Calculated properties

Formula & Space group & System & Functional & Remark & Result & measured \\
\hline
AlIn$_2$Sc$_2$N$_5$ & R3m & at p = 4 GPa & HSE & - & calculated direct band gap 3.537 eV & - \\
Sc3Rh2Zn & P4/mmm & - & GGA-PBEsol & - & mean atomic volume 16.8 Å3/atom & - \\
CoIrMnGe & F$\bar{4}$3m & at p = 12 GPa & PBEsol+DMFT & - & highest long-lived on-site d-electron moment in the paramagnetic (PM) phase 3.496 μ_B; instantaneous d-shell moment (maximum over sites) 3.661 μ_B & - \\
SrMg$_2$ & I4$_1$/amd & - & GGA-PBEsol & - & mean atomic volume 30.5 Å3/atom & SrMg2 (P63/mmc): volume 31.40 Å³/atom (diffraction) \\
Ag$_2$BaS$_2$ & P$\bar{3}$m1 & - & SevenNet-l3i5 (machine-learned potential) & - & mean atomic volume 24.7 Å3/atom & volume 23.97 Å³/atom (diffraction) \\
iodine (I) & P2/c & (001)-plane biaxial strain: -1% & rVV10 & without LO-TO splitting & highest optical phonon frequency at Γ 140 cm-1 & unstrained I (Cmce): highest zone-centre phonon 189.3 cm⁻¹ (Raman spectroscopy) \\
Mn$_3$MgSeTe$_3$ & C2 & keeping the MgMn$_3$STe$_3$ lattice & HISS & doubtful & calculated band gap 3.03 eV & - \\
MnCo2Sn3 & Cmmm & -1% biaxial strain in the (100) plane & GGA-PBEsol & - & average DOS within approximately ±0.2 eV of the Fermi level 0.639 states/eV per atom; DOS spin polarization near E$_F$ -10.50 %; maximum atom-resolved spin moment 2.622 μ_B; strain energy per atom 2.518 meV per atom; mean in-plane stress (negative in compression) -2.335 GPa & - \\
Zn$_3$Rh$_2$La & P6/mmm & - & GGA-PBEsol & - & lowest optical phonon frequency at Γ (imaginary shown as negative) 85.70 cm-1 & - \\
ZrSc$_2$CaO$_6$ & R$\bar{3}$ & - & vdW-DF-cx+U+SOC & doubtful & electron band mass 1.63 m_0 & - \\
OsGa3 & P42/mnm & - & GGA-PBEsol & without LO-TO splitting & highest optical phonon frequency at Γ 307 cm-1 & - \\
TmAgTe2 & P-421m & - & GGA-PBEsol & - & mean atomic volume 28.1 Å3/atom & - \\
chalcopyrite zinc tin phosphide & - & - & PBE0 & - & calculated direct band gap 2.285 eV & band gap 1.62 eV \\
PdPtHf$_2$ & Cmmm & - & MACE-MPA-0 (machine-learned potential) & - & mean atomic volume 18.4 Å3/atom & - \\
HfBaSbP & Cm & - & GGA-PBEsol & - & average DOS within approximately ±0.4 eV of the Fermi level 0.317 states/eV per atom; G$_{VRH}$ 31.88 GPa; E$_{Hill}$ 81.65 GPa; max. Γ phonon freq. (computed cell) 300.4 cm-1; mixing enthalpy with respect to R$\bar{3}$m BaHfP$_2$ and R$\bar{3}$m BaHfSb$_2$ 31.56 meV per atom; Poisson's ratio from the Hill-averaged bulk and shear moduli 0.281 & - \\
WNb$_2$CN$_2$ & Amm2 & - & optB88-vdW & - & enthalpy of formation -0.85 eV atom⁻¹ & - \\
Be2Si2P3As & C2 & - & HSE & - & a-axis lattice constant 11.50 Å; lattice constant b 5.156 Å; lattice parameter c 5.162 Å; mass density 2.936 g cm⁻³; average nearest-neighbor distance 2.198 Å; interaxial angle β in the conventional cell 116.5 deg & - \\
MgHg$_2$SeTe$_2$ & Cm & - & r²SCAN & - & lowest optical phonon frequency at Γ (imaginary shown as negative) 20.31 cm-1; average κ$_L$ at 300 K 0.724 W m⁻¹ K⁻¹; orientation-averaged phonon thermal conductivity at 300 K for isotopically pure material 0.725 W m⁻¹ K⁻¹ & - \\
AlTaMoC & P$\bar{6}$m2 & - & MACE-MPA-0 (machine-learned potential) & - & G$_{VRH}$ 98.45 GPa; E$_{Hill}$ 250.8 GPa; c$_{11}$ 342.1 GPa; c$_{12}$ 136.6 GPa; c$_{13}$ 126.1 GPa; c$_{33}$ 233.3 GPa & - \\
Ti2TaSn & Fm-3m & - & HSE12 & - & average DOS within approximately ±0.2 eV of the Fermi level 0.616 states/eV per atom; ⟨v$_F$⟩ 4.143 10⁵ m/s & - \\
rhombohedral lanthanum aluminate & R$\bar{3}$c & sheared by +2.25% between the [1$\bar{1}$00] and [11$\bar{2}$0] axes & r2SCAN+SOC & - & strain energy per atom 1.852 meV per atom; τ$_{shear}$ 2.708 GPa & - \\
Pd$_5$Mg & Cmmm & (001)-plane biaxial strain: -1.2% & r²SCAN & - & mean atomic volume 14.9 Å3/atom & - \\
Ag2CuIn & P4/mmm & - & GGA-PBEsol & without LO-TO splitting & highest optical phonon frequency at Γ 175 cm-1 & - \\
BiPbLi & P4/nmm & - & GGA-PBEsol & - & c$_{44}$ 13.49 GPa; Poisson's ratio from the Hill-averaged bulk and shear moduli 0.301; v$_L$ (polycrystal) 2.657 km s⁻¹; shear sound speed (polycrystalline) 1.417 km s⁻¹; Debye temperature from elastic constants 158.5 K & - \\
Cs$_3$O$_4$F & I4/mmm & - & HSE & without LO-TO splitting & highest optical phonon frequency at Γ 1271 cm-1 & - \\
RuCaSi$_2$ & P4/mmm & - & PET-OMAD-S (machine-learned potential) & without LO-TO splitting & highest optical phonon frequency at Γ 369 cm-1 & - \\
AgSnGe & F$\bar{4}$3m & - & SOGGA & - & enthalpy of formation 0.11 eV atom⁻¹ & - \\
Ru$_3$WTi$_4$ & P4/mmm & - & SevenNet-l3i5 (machine-learned potential) & - & G$_{VRH}$ 52.36 GPa; E$_{Hill}$ 145.6 GPa; c$_{11}$ 315.2 GPa; c$_{12}$ 180.3 GPa; c$_{13}$ 178.4 GPa; c$_{33}$ 286.7 GPa & - \\
AlTa$_2$C MAX phase & - & (10$\bar{1}$0) biaxial strain, ε$_∥$ = +2.4%, ε$_⊥$ = 0 & GGA-PBEsol & - & lowest optical phonon frequency at Γ (imaginary shown as negative) 57.59 cm-1 & - \\
ZnAgRbS$_2$ & C2/c & - & GGA-PBEsol & - & lowest optical phonon frequency at Γ (imaginary shown as negative) 36.87 cm-1 & - \\
NiIr$_4$ & R$\bar{3}$m & - & PET-OMat-S (machine-learned potential) & - & bulk elastic modulus 302 GPa & - \\
strontium arsenide (Sr$_3$As$_2$) & P$\bar{3}$m1 & - & N12 & - & mean atomic volume 31.6 Å3/atom & - \\